According to B3LYP, In4TeS3 (C2/m) (Cm order with 50% unlike pairs) has a computed band gap of 2.01 eV.
According to DFT-PBEsol, PbSi5 (Fmm2) has a computed band gap of 0.00 eV.
According to DFT-HSE06, Ti2S2SeTe (Cm) has a computed band gap of 0.00 eV.
According to DFT-HSE06, ScInAlN3 (P3m1) (-2.4% uniaxial strain along [0001]) has a computed band gap of 2.06 eV.
At the DFT-HSE06 level, Lu3PdNi2 (P4/mmm) (+1% biaxial strain in the (100) plane) shows a computed band gap of 0.00 eV.
According to DFT-HSE06, MgZn3Se4 (P-43m) has a computed band gap of 2.60 eV.
At the DFT-HSE06 level, Sr2FeZnO6 (Fm-3m) (at 6 GPa) shows a computed band gap of 0.00 eV.
According to DFT-HSE06, HfPtS₃Te (P3m1) has a computed band gap of 0.86 eV.
According to DFT-r2SCAN, ilmenite-type ZnSnO₃ (R3̄) (-3% uniaxial strain along [0001]) has a computed band gap of 2.14 eV. In the lab, unstrained ZnSnO3 (R-3) shows an optical gap of 3.7 eV (at an unstated temperature, by optical absorption).
According to DFT-HSE06, PbSnO₃ (C2/m) (+1.5% biaxial strain in the (001) plane, other dimensions held) (remark: doubtful: the k-points may have missed a band edge, or a crossing of bands) has a computed band gap of 3.07 eV. Experiment gives unstrained PbSnO3 (Fd-3m) a band gap of 2.8 eV (powder, UV-vis diffuse reflectance).
At the MN15-L level, HfZrGe2O8 (C2/m) shows a computed band gap of 2.45 eV.
According to BLYP, Ti2Mn2Ir2GaSi (C222) (spins 120° spiral) has a computed band gap of 0.00 eV.